Within r2SCAN+rVV10, MnSnI4 (space group C2/m, no. 12) is found to have a barrier to sliding of 1.14 meV/Å² and a barrier to sliding, at the harder gap if there are two of 1.14 meV/Å².
In5Bi2Te(001) (space group Cm, no. 8) was studied in r2SCAN+rVV10, where its surface energy equals 0.41 J/m².
CuCoS2 (space group R3m, no. 160) was studied in r2SCAN+rVV10, where its bulk modulus equals 129 GPa.
Within r2SCAN+U, a neutral O monovacancy (VO) in Sr2LaFe2O7 (space group I4/mmm, no. 139) (O-rich growth conditions) is found to have a formation energy of 1.54 eV.
Within r2SCAN+rVV10, Sr3TaO6 (space group P21/c) (remark: the magnetic order is undecided) is found to have a net magnetic moment of 0.10 μB per atom.
Mg4Cd11SnTe16(110) (space group I-42m, no. 121) was studied in r2SCAN meta-GGA (remark: perhaps lowered by a distortion), where its surface energy equals 0.48 J/m².
The (110) surface of Zr4O5N2 (space group I4cm) was studied in r2SCAN meta-GGA, where its surface energy equals 1.61 J/m².
Within r2SCAN meta-GGA, HfTaV4 (space group F-43m, no. 216) is found to have a shear modulus of 16 GPa and a Young's modulus of 48 GPa.
AgMgVO4 (space group Pnma) was studied in HSE06 hybrid DFT, where its formation energy equals -2.09 eV per atom.
In the lab, Eu3Bi2S4F4 (I4/mmm) shows a saturation moment per atom of 1.291 μB (polycrystal, saturation value of a Brillouin fit to M(H) at 5 K). Within r2SCAN+rVV10, Eu3Bi2S4F4 (space group I4/mmm, no. 139) (remark: the magnetic order is undecided) is found to have a largest atomic moment of 6.64 μB, a magnetisation of 0.91 T, a size of the spin polarisation at Fermi level of 84 % and a lead of parallel spins over the best other order of 0.0 meV per magnetic atom.
Within r2SCAN+rVV10, Cu2SnTe3 (space group Cc, no. 9) is found to have a net magnetic moment of 0.00 μB per atom.
A Be atom occupying a Si lattice site (BeSi) in alpha-trisilicon tetranitride was studied in the study of a defect (r2SCAN, against HSE06's band edges), where its defect's formation energy in mid-gap, under the growth that favours it equals 1.10 eV.